| Crystal | Space group | Case | Method | Remark | Result | measured |
|---|---|---|---|---|---|---|
| InSb$_{3}$Te$_{6}$ | Cm, monoclinic | ultrathin sheet, 2-layer slab | PBE+D3(BJ) | doubtful | ionization potential 4.93 eV | - |
| 2H-SiC | P63mc | (10-10) surface, 5.3 Å film, hydrogen-capped | DFT-LDA | - | CBM depth below vacuum 1.90 eV | - |
| Mg3CdSSeTe2 | Pmm2 | - | PET-MAD-S 1.6+D3(BJ) (machine-learned potential) | - | compression modulus 45 GPa | - |
| Nb$_{6}$AlAu | Pm$\bar{3}$, cubic | - | PET-MAD-S 1.6 (machine-learned potential) | doubtful: the cell and its end members may not have kept one structure | ΔH$_{mix}$ relative to Nb$_{3}$Au (Pm$\bar{3}$n) and Nb$_{3}$Al (Pm$\bar{3}$n) -13.75 meV/atom | - |
| B$_{4}$N$_{3}$P | R$\bar{3}$m, rhombohedral | - | PET-MAD-S 1.6+D3(BJ) (machine-learned potential) | - | E$_{f}$ -0.84 eV/atom | - |
| Ga$_{6}$TeS$_{2}$Se$_{3}$ | P321, trigonal | - | PET-OMAD-S+D3(BJ) (machine-learned potential) | - | compression modulus 36 GPa | - |
| AgPb$_{4}$O$_{4}$Cl | P4/n, tetragonal | - | rev-vdW-DF2 | - | unit-cell edge length a 8.251 Å; unit-cell parameter c 6.302 Å; density ρ 8.022 g cm⁻³; ⟨d$_{NN}$⟩ 2.296 Å; mean interlayer d-spacing 6.301 Å | a = 8.197, c = 6.257 Å (diffraction) |
| Sb4S3Se3 | Pmn21 | - | SevenNet-0+D3(BJ) (machine-learned potential) | - | lowest Γ-point phonon frequency excluding acoustic modes (imaginary reported as negative) 19.38 cm⁻¹ | - |
| HfWN2 | P-6m2 | V substituting for Hf, 1 in 9 | DFT (PBE) | - | mean density of states in a window of roughly ±0.4 eV centred on E$_{F}$ 0.243 states/eV per atom | - |
| CrCo2Si | Fm-3m | - | DFT (PBEsol) | - | mean density of states in a window of roughly ±0.2 eV centred on E$_{F}$ 0.544 states/eV per atom; avg. Fermi velocity v$_{F}$ 1.895 10⁵ m/s; largest atomic spin magnetic moment 2.007 μ_B | - |
| SnGeO4 | I-4m2 | (100) surface, 7.8 Å film | DFT (PBE) | - | CBM depth below vacuum 5.33 eV | - |
| MoSTe | Cm, monoclinic | - | PBE0@PBE | - | computed direct band gap 2.138 eV | - |
| Sn$_{2}$SO$_{3}$ | R$\bar{3}$m, rhombohedral | neutral interstitial Sn (Sn$_{i}$), 24 atoms/cell | r2SCAN meta-GGA | - | maximum displacement of a host atom from its unrelaxed position 0.515 Å | - |
| beta-tin Si | - | - | PBE+D2 | - | mean density of states in a window of roughly ±0.4 eV centred on E$_{F}$ 0.356 states/eV per atom | - |
| low cristobalite (SiO$_{2}$) | - | (001) face, 8.8 Å thick film | PW91 | - | ionization potential 8.22 eV | SiO2 (amorphous): ionisation energy = 9.4 eV |
| TiV$_{3}$Mn$_{4}$B$_{4}$ | Amm2, orthorhombic | - | SevenNet-l3i5 (machine-learned potential) | doubtful: the cell and its end members may not have kept one structure | ΔH$_{mix}$ relative to VMnB (Fmmm) and TiMnB (Fmmm) -39.80 meV/atom | - |